{"formula": "NbTaAl", "sg": "Imma", "xc": "GGA-PBEsol", "remark": "without LO-TO splitting", "top optical phonon [cm-1]": 505}
{"formula": "hexagonal InCu", "sg": "No. 194", "xc": "MACE-MPA-0 (machine-learned potential)", "energy of formation [eV/atom]": 0.04}
{"formula": "orthorhombic CdZn3Te2Se2", "sg": "No. 25", "xc": "DFT-LDA", "mean electron mass [m_e]": 0.07}
{"formula": "cubic SrCaAuSb", "sg": "No. 216", "case": "+1.5% uniaxial strain along [100]", "xc": "DFT-LDA", "volume [Å³/atom]": 26.4}
{"formula": "trigonal CdCl2 (cadmium dichloride)", "sg": "No. 156", "xc": "r²SCAN+D3(BJ)", "remark": "without LO-TO splitting", "top optical phonon [cm-1]": 243}
{"formula": "B20 RuGe", "case": "+1% uniaxial strain along [110]", "xc": "GGA-PBEsol", "remark": "without LO-TO splitting", "top optical phonon [cm-1]": 301}
{"formula": "tetragonal CaRhSi", "sg": "No. 129", "xc": "MACE-MPA-0 (machine-learned potential)", "remark": "without LO-TO splitting", "top optical phonon [cm-1]": 300}
{"formula": "K3Sr3P2Sb", "sg": "P-62m", "xc": "GGA-PBEsol", "remark": "doubtful", "hole mass (harmonic mean over directions) [m_e]": 0.671}
{"formula": "Ba2Ag5BiSe6", "sg": "C2/m", "xc": "PET-MAD-S 1.6+D3(BJ) (machine-learned potential)", "shear modulus (Hill average) [GPa]": 19.82, "Young's modulus (Hill average) [GPa]": 52.39, "highest zone-centre vibration of the computed cell [cm⁻¹]": 224.0, "Poisson's ratio (Hill average)": 0.322, "longitudinal speed of sound in a polycrystal [km/s]": 3.299, "transverse speed of sound in a polycrystal [km/s]": 1.691}
{"formula": "LaNiBi", "sg": "F-43m", "case": "+1.2% shear strain between [001] and [110]", "xc": "GGA-PBEsol", "energy relative to the unstrained cell [meV/atom]": 0.310, "shear stress [GPa]": 0.341}
{"formula": "cubic PdAuIn2", "sg": "No. 225", "case": "on the lattice of PdNiIn2", "xc": "r2SCAN meta-GGA", "lowest optical phonon at the zone centre (negative if imaginary) [cm⁻¹]": 113.1}
{"formula": "tetragonal PdRh2Pt", "sg": "No. 119", "xc": "SevenNet-l3i5 (machine-learned potential)", "volume [Å³/atom]": 14.9}
{"formula": "triclinic ordered Si0.5Ge0.5O2", "sg": "No. 1", "xc": "r²SCAN+D3(BJ)-ATM", "mean electronic relative permittivity": 2.640, "long-wavelength refractive index (mean over directions)": 1.625}
{"formula": "hexagonal Mo2BSn", "sg": "No. 194", "xc": "HSE06 hybrid DFT", "theoretical band gap [eV]": 0.00}
{"formula": "tetragonal LuIn2Al", "sg": "No. 123", "xc": "optB88-vdW", "density of states within about 0.2 eV of the Fermi level [states/eV per atom]": 0.432}
{"formula": "tetragonal SnSi5", "sg": "No. 119", "case": "at 4.5 GPa", "xc": "r2SCAN meta-GGA", "volume [Å³/atom]": 21.2}
{"formula": "orthorhombic Y3SbSe2", "sg": "No. 71", "case": "on the lattice of Y3SbTe2", "xc": "MACE-MPA-0 (machine-learned potential)", "remark": "without LO-TO splitting", "top optical phonon [cm-1]": 154}
{"formula": "tetragonal BaAg2Te2", "sg": "No. 139", "xc": "DFT-LDA", "theoretical band gap [eV]": 0.45}
{"formula": "CaCdOS", "sg": "P63mc", "xc": "HSE06 hybrid DFT", "bulk modulus [GPa]": 69}
{"formula": "open-framework elemental silicon (Si24)", "case": "+0.5% biaxial strain in the (010) plane", "xc": "EDIP (force field)", "remark": "without LO-TO splitting", "top optical phonon [cm-1]": 589, "expt.": "unstrained Si (diamond cubic, Fd-3m): highest zone-centre phonon 520 cm⁻¹ (single crystal, micro-Raman)"}
{"formula": "Ca4AuCu", "sg": "I422", "case": "+1% biaxial strain in the (001) plane", "xc": "GGA-PBEsol", "density of states within about 0.2 eV of the Fermi level [states/eV per atom]": 0.735, "energy relative to the unstrained cell [meV/atom]": 1.245, "mean in-plane stress, positive in tension [GPa]": 0.660}
{"formula": "orthorhombic ordered In0.75Al0.25P", "sg": "No. 25", "xc": "GGA-PBEsol", "lowest optical phonon at the zone centre (negative if imaginary) [cm⁻¹]": 62.37, "mean lattice thermal conductivity at 300 K [W/(m K)]": 27.10, "mean lattice thermal conductivity at 300 K with a single isotope of each element [W/(m K)]": 27.19}
{"formula": "Pb3Hg3Se5Te", "sg": "P3m1", "xc": "HSE12s", "theoretical band gap [eV]": 0.00}
{"formula": "orthorhombic V2Co3Ni", "sg": "No. 65", "case": "at 5 GPa", "xc": "r2SCAN meta-GGA", "lowest optical phonon at the zone centre (negative if imaginary) [cm⁻¹]": 152.3}